Calculated properties

crystal; space group; system; functional; remark; E_vac − EF [eV]; experimental value
ordered Zr0.5Ti0.5Si2; C2/m, no. 12; (110) surface, 7.0 Å slab; GGA-PBEsol; -; 3.24; -
NbTa2Ge6; C222, no. 21; (001) surface, 20.3 Å slab; SCAN; -; 4.43; -
NbSiC2; R3m; (11-20) surface, 4.8 Å film; optB88-vdW; -; 4.58; -
TaBiS4; Cm, no. 8; two-dimensional (2D) nanosheet, number of layers: 4; GGA-PBE; -; 6.10; -
Ti3NbAl2C2; P3m1; (11-20) surface, 4.6 Å film; r²SCAN; -; 3.75; -
ordered PtGe0.5Si0.5; -; slab model of the (001) surface, slab thickness of about 11 Å, indexed in the ordered cell, Si atoms nearest the surface replaced with Pb; GGA-PBEsol; -; 3.88; -
NiLiSSe; P3m1, no. 156; (11-20) surface, 5.2 Å slab; PBE+rVV10L; -; 4.79; -
TiN (titanium mononitride); -; (110) surface, 8.9 Å slab; rev-vdW-DF2; -; 3.37; TiN (Fm-3m): work function = 3.74 eV
CuP2 (copper diphosphide); P2_1/c, no. 14; (001) surface, 3.4 Å slab; GGA-PBEsol; -; 5.22; -
Re3N; P-6m2; (11-20) surface, 5.6 Å film; r²SCAN; -; 4.64; -
Cu2Co; I4/mmm, no. 139; (001) surface, 11.2 Å slab; GGA-PBE; -; 4.54; -
BAlAsSb; R3m; (11-20) surface, 5.8 Å film; r²SCAN; -; 5.13; -
OsS2 (osmium disulfide); Pnnm, no. 58; (100) surface, 9.0 Å slab; r²SCAN; -; 4.94; -
Co2GeSi; P21; (100) surface, 17.9 Å film; GGA-PBEsol; -; 4.58; -
NiAs-type zirconium monotelluride; P6_3/mmc, no. 194; (11-20) surface, 5.6 Å slab; GGA-PBE; -; 3.69; -
Pd3Ti2; Cmcm, no. 63; (001) surface, 9.3 Å slab; rev-vdW-DF2; -; 4.34; -
β-diantimony tetroxide; C2/c, no. 15; (001) surface, 9.1 Å slab; PBE+D3(BJ); -; 5.34; -
TaSe2; P63/mmc; sheet, 4 layers; optB88-vdW; -; 5.66; TaSe2 (P63/mmc): work function = 5.5 eV (film, 4 layers, in-situ ultraviolet photoemission)
CsCl-type AlIr; -; (110) surface, 6.3 Å slab; GGA-PBE; -; 4.89; -
C (carbon); -; substitutional Li (Li_C) in a sheet, 2.08% Li doping; GGA-PBE; doubtful; 4.42; -
Ta2PdS3Se3; Cm, no. 8; two-dimensional (2D) nanosheet, thickness 1 layer; LDA; -; 5.51; -
trigonal tellurium; P3_121, no. 152; (0001) surface, 7.9 Å slab; HSE06+D3(BJ); -; 5.10; Te (P3121): work function = 4.73 eV (thermal work function)
ScBC; -; slab model of the (11-20) surface, about 7 Å thick, with lithium in place of the outermost scandium; HSE06; -; 3.48; -
V2TaS6; -; two-dimensional (2D) nanosheet; GGA-PBEsol; -; 5.96; -
InCo2Sb; C2/m, no. 12; (100) surface, 12.1 Å slab; GGA-PBEsol; -; 4.39; -
Mo3TiS6Se2; Cm, no. 8; two-dimensional (2D) nanosheet, number of layers: 2; LDA; doubtful; 5.92; -
Zr2HfN3; Immm, no. 71; (010) surface, 9.1 Å slab; GGA-PBEsol; -; 2.21; -
CoSi2 (cobalt disilicide); -; slab model of the (111) surface, about 9 Å thick, with titanium in place of the outermost silicon; GGA-PBE; -; 2.57; -
Sn2GeSi; Cm; (010) surface, 11.0 Å film; GGA-PBEsol; -; 4.13; -
Ta3Hf; Cmmm, no. 65; (010) surface, 7.1 Å slab; GGA-PBEsol; -; 4.65; -
Ag3Pd; P-6m2, no. 187; (11-20) surface, 5.6 Å slab; r²SCAN; -; 4.17; -
ZrSiTe; P4/nmm; sheet, 2 layers; HSE03; -; 5.09; -